DFT results

HSE06 predicts that orthorhombic ordered SnS0.5Se0.5 (Pmn21, No. 31) (uniaxially strained by +1% along [001], zero transverse strain) has a theoretical electronic band gap of 1.07 eV.
PBE0 gives trigonal ordered In0.5Sc0.5N (P3m1, No. 156) ((0001) plane strained biaxially by -1%) a theoretical electronic band gap of 3.22 eV.
PBE+D3(BJ) gives trigonal InGa3Te2Se2 (P3m1, No. 156) (at a pressure of 2 GPa) (remark: doubtful: the gap is so narrow that the bands may be crossed or inverted) a theoretical electronic band gap of 0.02 eV.
GW (G₀W₀@PBE) gives ilmenite-type lithium metaarsenate (R-3, No. 148) ((0001) plane strained biaxially by +1.6%) a theoretical electronic band gap of 5.57 eV.
HSE06@PBE predicts that phase III potassium nitrate ([1-100] axis strained uniaxially by +3%) has a theoretical electronic band gap of 5.09 eV.
B3LYP predicts that cubic Ba3GeS4 (Pm-3m, No. 221) (constrained to the Ba3SnS4 lattice) has a theoretical electronic band gap of 2.17 eV.
r2SCAN predicts that tetragonal Ba2SrPbHf4O12 (I4/mmm, No. 139) has a theoretical electronic band gap of 4.37 eV.
PBE+D3(BJ) gives monoclinic BiVS4 (bismuth vanadium sulfide) (P2/m, No. 10) ([010] axis strained uniaxially by +0.75%) a theoretical electronic band gap of 0.00 eV.
PBEsol gives hexagonal YCl3 (yttrium chloride) (P63/m, No. 176) a theoretical electronic band gap of 3.99 eV.
GLLB-SC gives tetragonal ordered Ga0.5Al0.5Sb (P-4m2, No. 115) a theoretical electronic band gap of 0.73 eV.
HSE06@PBE predicts that monoclinic YInSi2O7 (C2, No. 5) ([001] axis strained uniaxially by -2%) has a theoretical electronic band gap of 5.23 eV.
revPBE predicts that tetragonal KLaSn2O6 (potassium lanthanum tin oxide) (P4/mmm, No. 123) ((001) plane strained biaxially by +2.4%) has a theoretical electronic band gap of 1.21 eV.
HSE06 gives cubic HfNF (F-43m, No. 216) a theoretical electronic band gap of 5.40 eV.
Experimentally, TlInTe2 (I4/mcm) has a band gap of 0.86 eV (indirect). HSE06@PBE predicts that TlSe-type thallium indium ditelluride (I4/mcm, No. 140) has a theoretical electronic band gap of 0.59 eV.
PBE0 gives rhombohedral CdScInO4 (cadmium scandium indium oxide) (R3m, No. 160) a theoretical electronic band gap of 3.26 eV.
In experiments on GaP (wurtzite, P63mc), the band gap is 2.13 eV (nanostructure, 4 K). PBE0@PBE predicts that wurtzite gallium phosphide (P63mc, No. 186) has a theoretical electronic band gap of 2.70 eV.
HSE06@PBE predicts that hexagonal LiBeSb (lithium beryllium antimonide) (P63mc, No. 186) has a theoretical electronic band gap of 1.30 eV.
rSCAN predicts that trigonal ordered Ge0.75Si1.25C (P3m1, No. 156) (at a pressure of 3 GPa) has a theoretical electronic band gap of 0.00 eV.
Measurements on unstrained MnTe (NiAs type, P63/mmc) find a band gap of 1.3 eV. PBE predicts that hexagonal MnTe (manganese telluride) (P63/mmc, No. 194) ((0001) plane strained biaxially by +2.4%) has a theoretical electronic band gap of 0.00 eV.
PBE0@PBE predicts that tetragonal GeZrSi2O8 (I-4m2, No. 119) has a theoretical electronic band gap of 3.96 eV.
PBE0@PBE gives trigonal ordered MgS0.5Se0.5 (P3m1, No. 156) a theoretical electronic band gap of 4.41 eV.
TPSS gives rhombohedral PbMgS2 (lead magnesium sulfide) (R3m, No. 160) (at a pressure of 8 GPa) a theoretical electronic band gap of 0.78 eV.
In the lab, PbSe (halite, Fm-3m) shows a band gap of 0.27 eV. r²SCAN+rVV10+SOC predicts that PbSe (Cmcm) has a theoretical electronic band gap of 0.75 eV.
HSE06 gives cubic CsLiNiF6 (cesium lithium nickel fluoride) (F-43m, No. 216) a theoretical electronic band gap of 4.01 eV.